First-principles data

DFT-r2SCAN run on Cd3S2Se [P-3m1] finished: cell volume per atom = 21 A^3/atom
DFT (LDA) run on L10 NiFe [P4/mmm], (110) surface, 8.7 Å film finished: N(E) within ~0.2 eV of EF = 1.007 states/eV per atom, spin polarization P close to the Fermi level = -41.06 %, largest on-site spin moment = 2.810 μB
revPBE run on PdAu(10-10) slab [#166], 5.7 Å thick layer (remark: doubtful: it includes the strain energy of another functional's geometry) finished: surface energy per unit area = 1.2 J/m²
DFT-r2SCAN run on InBAsBi [R3m] finished: N(E) within ~0.2 eV of EF = 0.047 states/eV per atom
r²SCAN+D3(BJ)-ATM run on K2La2Zr3SnO12 [#107] (remark: doubtful) finished: average electron effective mass = 0.76 m_e
DFT-PBEsol run on Bi2Se [#164], neutral vacant selenium site (Va_Se) (6-fold site), 36-atom simulation cell, Se-rich chemical potentials finished: E_f = 1.1 eV
DFT-PBEsol run on beta-Si3N4(0001) slab, 4.4 Å thick layer finished: ionization potential (IP) = 5.9 eV
DFT (LDA) run on BaCO3(001) slab [#62], 13.3 Å thick layer finished: calculated minimum direct band gap = 3.664 eV
DFT-PBE run on ReSTe [#119], neutral vacant rhenium site (Va_Re), pure-element reservoirs, 24-atom supercell finished: E_f = 2.2 eV
MACE-MPA-0 (machine-learned potential) run on C15 SrPt2, neutral oxygen in an interstitial position (O_i), 24-atom simulation cell, Pt-rich chemical potentials finished: E_f = -0.8 eV
DFT (LDA) run on Sr2PbO4-type Cd2SnO4 finished: calculated minimum direct band gap = 0.372 eV
PET-OMAD-S (machine-learned potential) run on ordered Sn0.125Si0.375Ge0.5 [#25], neutral vacant germanium site (Va_Ge) (next to 2 Si and 2 Sn), pure-element reservoirs, 32-atom supercell finished: E_f = 1.6 eV
DFT-PBEsol run on ordered NiGe0.5Si0.5 [#26] (remark: doubtful: it includes the strain energy of another functional's geometry) finished: E_f = -0.5 eV atom⁻¹
DFT-r2SCAN run on Al2Cu, (001) film, about 13 Å thick ({111} on the underlying cubic axes) finished: N(E) within ~0.2 eV of EF = 0.339 states/eV per atom
SevenNet-0 (machine-learned potential) run on HfGeO4 [I-4m2] finished: cell volume per atom = 13 A^3/atom; vs lab value: HfGeO4 (I41/a): volume 10.34 Å³/atom (diffraction)
DFT-PBEsol run on ScCu2N2I [#187], neutral vacant nitrogen site (Va_N), pure-element reservoirs, 24-atom supercell finished: E_f = -0.7 eV